Simulation summary

| compound | space group | system | measured | method | remark | result |
|---|---|---|---|---|---|---|
| NaCrSe2 | R-3m | +4.5% shear strain between [0001] and [1-100] | unstrained NaCrSe2 (R-3m): saturation moment per atom = 0.75 μB (single crystal, in a saturating field, 2 K, SQUID magnetometry) | DFT (LDA) | - | magnetic moment per atom 0.8 μ_B/atom |
| O9Pb3Ti2Zr | Cmm2 | [010], [100] shear strain component = +2.25% | - | HSEsol | - | theoretical E_g (direct) 4.189 eV |
| K3SbTe4 | I-43m | - | - | DFT-PBEsol | - | lowest zone-center optical phonon frequency (negative if imaginary) 28.91 cm^-1 |
| O12TeW3 | Cm | at a pressure of 5 GPa | - | DFT-r2SCAN | - | theoretical E_g (direct) 1.793 eV |
| AgCuSn | I4/mmm | +2% [110] uniaxial strain, lateral dimensions fixed | - | DFT-PBE | - | electronic DOS in a window of about ±0.2 eV centered on the Fermi energy 0.346 states/eV per atom; E(ε) − E(0) 2.206 meV/atom; uniaxial stress (+ tensile, − compressive) 1.645 GPa |
| O6Pb2TiZr | Fm-3m | - | - | DFT-PBE | doubtful: it includes the strain energy of another functional's geometry | formation enthalpy -2.3 eV per atom |
| S2SeTeZn4 | P3m1 | - | - | Stillinger-Weber (force field) | - | lowest zone-center optical phonon frequency (negative if imaginary) 53.23 cm^-1 |
| ordered Sn0.5Si0.125Ge0.375 | P3m1 | -1.5% biaxial strain parallel to (0001) | - | DFT-PBEsol | - | volume 28 Å³/atom |
| hexagonal CdS | - | - | density = 4.82 g/cm³ (300 K), a = 4.136, c = 6.713 Å (hexagonal) | DFT-PBEsol | - | theoretical density 4.832 g/cm³; mean nearest-neighbor separation 2.525 angstrom; a-axis length 4.130 angstrom; lattice parameter c 6.721 angstrom; average S-site bond length (4 nearest neighbors) 2.526 angstrom |
| HgZn3Se4 | P3m1 | - | - | PET-OMat-S+D3(BJ) (machine-learned potential) | without LO-TO splitting | top zone-centre optical mode 234 cm^-1 |
| Hg2La | P6/mmm | -1% biaxial strain parallel to (0001) | - | DFT-r2SCAN | - | (0001) out-of-plane strain 1.413 % |
| 15R-CSi | - | +0.75% biaxial strain parallel to (0001) | CSi (6H, P63mc): hole mass = 1 m_e (p-type, Hall measurements) | DFT-PBEsol | - | hole effective mass (harmonic mean over directions) 0.612 m0 |
| CdZnV2O7 | C2 | +2.25% biaxial strain in the (001) plane, other dimensions held | - | DFT (LDA) | - | mean nearest-neighbor separation 1.786 angstrom; smallest first-neighbour distance of zinc 2.082 angstrom; largest Zn–ligand distance in the first coordination shell 2.159 angstrom |
| ordered Hf0.5Ti0.5O2 | C2/m | +2.4% biaxial strain parallel to (001) | - | MACE-MPA-0 (machine-learned potential) | - | volume 13 Å³/atom |
| hexagonal-diamond Ge | P63/mmc | -1.5% uniaxial strain along [11-20] | unstrained Ge (4-layer polytype, P63/mmc): highest zone-centre phonon = 299 cm⁻¹ (powder, Raman) | DFT-PBEsol | without LO-TO splitting | top zone-centre optical mode 291 cm^-1 |
| ordered Ti0.5Zr0.5Si2 | Amm2 | - | - | DFT (LDA) | - | electronic DOS in a window of about ±0.2 eV centered on the Fermi energy 0.228 states/eV per atom |
| CaMg4Sc | R3m | lattice fixed to that of CaMg4Nd | - | DFT-PBEsol | - | electronic DOS in a window of about ±0.4 eV centered on the Fermi energy 1.005 states/eV per atom |
| CdHg2Te3 | Imm2 | -2% biaxial strain parallel to (010) | - | DFT-PBEsol | - | a-axis length 4.519 angstrom; b-axis lattice constant 14.08 angstrom; lattice parameter c 6.368 angstrom; theoretical density 7.348 g/cm³; mean nearest-neighbor separation 2.795 angstrom; smallest first-neighbour distance of tellurium 2.789 angstrom |
| Cs3NbO8 | I-42m | - | - | vdW-DF-cx | - | formation enthalpy -1.7 eV per atom |
| LuTe2Tl | I4/mcm | - | - | DFT-PBEsol | - | effective mass of electrons 0.26 m0 |
| ordered PbS0.25Se0.75 | Pmm2 | - | - | vdW-DF-cx | doubtful | volume 29 Å³/atom |
| MoSi6W2 | C222 | +2% biaxial strain parallel to (001) | - | DFT-HSE06 | - | theoretical band-gap energy 0.3 eV |
| Ti5CN4 | I4/m | +1.6% biaxial strain in the (001) plane | - | DFT-r2SCAN | - | a-axis length 6.847 angstrom; lattice parameter c 4.216 angstrom; theoretical density 5.165 g/cm³; mean nearest-neighbor separation 2.109 angstrom; smallest first-neighbour distance of titanium 2.108 angstrom; largest Ti–ligand distance in the first coordination shell 2.208 angstrom |
| ordered PtSi0.75Ge0.25 | Pm | -1.5% biaxial strain parallel to (001) | - | PET-OMAD-S (machine-learned potential) | - | E(ε) − E(0) 5.574 meV/atom; mean in-plane stress σ_∥ (positive = tensile) -4.012 GPa |